r²SCAN+D4 gives La$_{2}$CuSbS$_{5}$ in Ima2, No. 46 a formation energy of -1.63 eV/atom.
r2SCAN meta-GGA predicts that CdMg$_{2}$SeTe$_{2}$ in C222, No. 21 (at the lattice parameters of CdMg$_{2}$STe$_{2}$) has a mean distance to the nearest neighbour of 2.709 Å and a mean distance from the Se site to its 4 nearest neighbours of 2.625 Å.
When BeSiN2 (Pna21) is measured, the volume is 8.36 Å³/atom (diffraction). SCAN predicts that chalcopyrite BeSiN2 in I-42d has a volume of 8.3 Å³/atom.
AM05 gives YPd$_{2}$As$_{2}$ in P$\bar{3}$m1, No. 164 a volume of 19.0 Å³/atom.